Task: estimate the evGW0@r2SCAN result for Xe (xenon) (space group Im3̄m, no. 229).
Answer: calculated E_g^dir 10.22 eV
As measured, Xe (solid, Fm-3m) has a band gap of 9.3 eV (55 K).

Q: What does HSE12 give for Pb3SnHgS5 (space group R3m)?
A: The calculated E_g^dir is 0.980 eV.

Task: estimate the BLYP result for InGaS₃ (space group P6₁, no. 169) (external pressure of 1.5 GPa).
Answer: calculated E_g^dir 2.307 eV
When InGaS3 (P61) at ambient pressure is measured, the band gap is 2.73 eV (imaging spectroscopic ellipsometry).

Q: What does GGA-PBEsol give for CaUO4 (space group R-3m)?
A: The calculated E_g^dir is 2.455 eV.